{"compound": "ordered Cd₀.₂Zn₀.₈Se₀.₈Te₀.₂", "space_group": "Imm2", "method": "MACE-MPA-0+D3(BJ) (machine-learned potential)", "cell volume per atom [Å³/atom]": 25.0}
{"compound": "ClSbSe", "space_group": "P6₃mc", "method": "rev-vdW-DF2", "min. optical phonon freq. at Γ (imag. as negative) [cm^-1]": 23.51}
{"compound": "Si2N2O", "space_group": "Cmc21", "system": "+3% biaxial strain in the (001) plane", "method": "DFT-PBEsol", "cell volume per atom [Å³/atom]": 12.6, "measured": "unstrained Si2N2O (Cmc21): volume 11.81 Å³/atom (diffraction)"}
{"compound": "I₂Li₄O", "space_group": "I4/mmm", "method": "DFT-PBEsol", "conduction-band effective mass [m0]": 0.66}
{"compound": "HfAl2Mn3", "space_group": "P4/mmm", "system": "+3.6% shear strain between [100] and [001]", "method": "DFT-PBEsol", "remark": "without LO-TO splitting", "highest phonon wavenumber at q = 0 (without LO–TO splitting) [cm^-1]": 333}
{"compound": "KSnP", "space_group": "R3m", "method": "DFT-PBEsol", "remark": "doubtful", "mean high-frequency relative permittivity": 9.166, "static refractive index n(0) averaged over directions": 3.028}
{"compound": "ordered Sn₀.₁₂₅Ge₀.₁₂₅Si₀.₇₅", "space_group": "P4̄2m", "system": "(001) in-plane biaxial strain of +1.2%", "method": "DFT-PBEsol", "E(ε) − E(0) [meV per atom]": 2.668, "⟨σ_∥⟩ (tension positive) [GPa]": 1.636}
{"compound": "B2Cl3I3", "space_group": "Pm", "method": "DFT (LDA)", "conduction-band effective mass [m0]": 2.91}
{"compound": "GeMg₂O₆Ti", "space_group": "C2/m", "method": "DFT-r2SCAN", "min. optical phonon freq. at Γ (imag. as negative) [cm^-1]": -97.34, "mean high-frequency relative permittivity": 4.412, "static refractive index n(0) averaged over directions": 2.100}
{"compound": "AlCe₂O₆Ti", "space_group": "R3̄", "method": "MACE-MPA-0 (machine-learned potential)", "remark": "doubtful: the cell is unstable against strain in DFT", "G_VRH [GPa]": 61.07, "Hill Young's modulus E_H [GPa]": 164.5, "elastic tensor component C11 [GPa]": 258.4, "elastic tensor component C12 [GPa]": 150.9, "elastic tensor component C13 [GPa]": 132.1, "elastic tensor component C33 [GPa]": 264.7}
{"compound": "AsB₂Bi₃Ga₂", "space_group": "C2", "method": "LAK", "computed VBM–CBM gap [eV]": 0.00}
{"compound": "Cd₃Mg₂S₂Se₄Zn", "space_group": "P1", "method": "DFT-r2SCAN", "heat of formation [eV per atom]": -1.05}